According to r2SCAN0, 3R-GaSe has a theoretical largest eigenvalue gap in the neighborhood of the Fermi level of 2.776 eV and a theoretical energy gap between occupied and unoccupied states of 2.776 eV. In experiments on it, the band gap is 2.0 eV.
At the r2SCAN+D3(BJ)-ATM level, In substituting for Ca in LiCaAlN2 (space group P21/c) (1 in 8) shows a theoretical largest eigenvalue gap in the neighborhood of the Fermi level of 1.640 eV and a theoretical energy gap between occupied and unoccupied states of 0.261 eV.
According to GGA-PBEsol, rhombohedral Rb5AgAs2 (space group R-3m, rhombohedral) has a theoretical largest eigenvalue gap in the neighborhood of the Fermi level of 0.485 eV and a theoretical energy gap between occupied and unoccupied states of 0.485 eV.
According to mBEEF, orthorhombic YTaO4 (space group Pmn2_1, orthorhombic) has a theoretical largest eigenvalue gap in the neighborhood of the Fermi level of 3.666 eV and a theoretical energy gap between occupied and unoccupied states of 3.666 eV. When YTaO4 (phase not stated) is measured, the optical gap is 5.0 eV (luminescence excitation spectrum).
According to DFT-LDA, As_{Al}⁰ in rhombohedral CaAl2As2 (space group R-3m, rhombohedral) (65-atom supercell) has a theoretical largest eigenvalue gap in the neighborhood of the Fermi level of 0.227 eV and a theoretical energy gap between occupied and unoccupied states of 0.227 eV.
At the GGA-PBEsol level, Cd substituting for B (site 2 of 2) in CaB4O7 (space group Pmn21) (1 in 16) shows a theoretical largest eigenvalue gap in the neighborhood of the Fermi level of 4.976 eV and a theoretical energy gap between occupied and unoccupied states of 0.117 eV.
At the r2SCAN0 level, Br_{O} (site 1 of 2) in tetragonal Sr2MnAsO6 (space group I4/m, tetragonal) (sublattice concentration 1/24) (remark: doubtful) shows a theoretical largest eigenvalue gap in the neighborhood of the Fermi level of 0.380 eV and a theoretical energy gap between occupied and unoccupied states of 0.000 eV.
According to HSE, Mg2Hg3Zn2SbTe6 (space group P1) (middle pair) (remark: doubtful: the cells may differ in a second way, such as a distortion that only some of them made, so their differences needn't come from the stated change) has a theoretical largest eigenvalue gap in the neighborhood of the Fermi level of 0.826 eV.
According to HSE, a two-dimensional structure of NpSeO5 (remark: doubtful) has a theoretical largest eigenvalue gap in the neighborhood of the Fermi level of 3.433 eV.
At the RS-DDH level, Bi_{Sn} (site 1 of 2) in rhombohedral NaLiSn2Br6 (space group R3, rhombohedral) (sublattice concentration 1/6) (remark: doubtful: the run may have ended in a false, metastable or unconverged electronic or spin state) shows a theoretical largest eigenvalue gap in the neighborhood of the Fermi level of 2.041 eV.
According to HSE, Al_{Cd} (next to 3 S and 1 Se) in monoclinic Cd2Zn4S5Se (space group Pm, monoclinic) (sublattice concentration 1/4) has a theoretical largest eigenvalue gap in the neighborhood of the Fermi level of 2.463 eV and a theoretical energy gap between occupied and unoccupied states of 0.000 eV.
At the HSE12 level, V_{O}⁰ in orthorhombic RbAgO2 (space group Pmmm, orthorhombic) (32-atom supercell) shows a theoretical largest eigenvalue gap in the neighborhood of the Fermi level of 1.500 eV and a theoretical energy gap between occupied and unoccupied states of 1.500 eV.
At the HISS level, orthorhombic Tl4Br3At (space group Cmmm, orthorhombic) shows a theoretical largest eigenvalue gap in the neighborhood of the Fermi level of 2.635 eV and a theoretical energy gap between occupied and unoccupied states of 2.635 eV.
At the HSE06+D3(BJ) level, monoclinic Ga4SeS3 (space group C2/m, monoclinic) shows a theoretical largest eigenvalue gap in the neighborhood of the Fermi level of 2.317 eV and a theoretical energy gap between occupied and unoccupied states of 2.317 eV.
At the HSE level, tetragonal Sc5AgS8 (space group I-4m2, tetragonal) shows a theoretical largest eigenvalue gap in the neighborhood of the Fermi level of 2.428 eV and a theoretical energy gap between occupied and unoccupied states of 2.428 eV.
According to r2SCAN+rVV10, Sb_{Se} (site 1 of 3) in orthorhombic Ag3PSe4 (space group Pmn2_1, orthorhombic) (sublattice concentration 1/16) has a theoretical largest eigenvalue gap in the neighborhood of the Fermi level of 0.401 eV and a theoretical energy gap between occupied and unoccupied states of 0.401 eV.